Calculated properties

According to PBEsol, an In2AlP2Sb(100) slab (space group Imm2) (10.5 Å film) has a calculated E_gap of 0.64 eV.
According to GW (G0W0 from PBE), Al3In3P4As2 (space group Cm) has a calculated E_gap of 2.00 eV.
According to PBEsol, Al3GaO6 (space group Cm) has a unit-cell parameter a of 11.96 angstrom, a unit-cell parameter b of 2.958 angstrom and a unit-cell parameter c of 5.678 angstrom.
According to PET-OMat-S (machine-learned potential), V_Co^{×} in CoNiSi4 (space group P4/mmm) (24-atom cell, from the pure elements) has a ΔEf of 2.96 eV.
At the r²SCAN level, a neutral W vacancy in hexagonal WO3 (space group P6/mmm) (24-atom cell) (remark: doubtful: the moment doesn't fit the electron count, so bands are partly filled on this k-mesh) shows a total spin moment ms of the cell of 2.802 Bohr magnetons and a highest spin moment of any atom of 0.387 Bohr magnetons.
According to PBE, a SnGe(10-10) slab (space group P-3m1) (3.8 Å film, hydrogen-capped) has a VBM depth below vacuum of 4.59 eV.
At the optB88-vdW level, Bi substituting for Te in Pt2SSe2Te (space group Pm) (1 in 4) shows a substitution energy E_sub of 0.31 eV.
According to WC, Li4Mn3FeAs4O16 (space group Pm) (remark: not the ground state) has a highest spin moment of any atom of 4.389 Bohr magnetons.
According to SevenNet-l3i5 (machine-learned potential), Zn2Ge2As3P (space group C2) has a ΔHf of -0.19 eV per atom.
According to r²SCAN, a SnGeSTe(010) slab (space group Cm) (8.4 Å film) has a VBM depth below vacuum of 4.92 eV.
According to PBEsol, Ge_Si (4-fold site) in ZrCuSi2 (space group P4/nmm) (under -1% of biaxial strain in the (001) plane (on the ordered crystal's own axes), 1 in 16) has a mean density of states in a window of roughly ±0.4 eV centred on EF of 0.343 states/eV per atom.
At the PBEsol level, InScAl2O6 (space group Cm) (remark: doubtful: it relaxed to a cell whose proportions differ from the given one's by over 8%) shows a cell volume per atom of 10.8 Å³ per atom.
According to PBE, V_Al^{×} in AlIn3P4 (space group P-43m) (32-atom cell) has a mean radial displacement of the defect's first coordination shell (positive outward) of -0.065 angstrom and a largest displacement magnitude among host-lattice atoms of 0.065 angstrom.
At the vdW-DF-C09 level, the (110) surface of CdTe (cadmium(II) telluride) (9.3 Å film) shows a calculated min. direct gap of 1.547 eV. In the lab, bulk CdTe (F-43m) shows a band gap of 1.44 eV.
According to PBEsol, a LiAg(10-10) slab (space group P63/mmc) (7.6 Å film) has a mean density of states in a window of roughly ±0.2 eV centred on EF of 0.313 states/eV per atom.
According to PBE, Ga_Au (site 1 of 3) in Au2CuSn3 (space group P-31m) (25% Ga) has a unit-cell parameter a of 7.632 angstrom, a unit-cell parameter c of 5.373 angstrom, an average distance from the impurity site to the 8 nearest atoms of 2.854 angstrom and a change in average atomic volume of 1.252 %.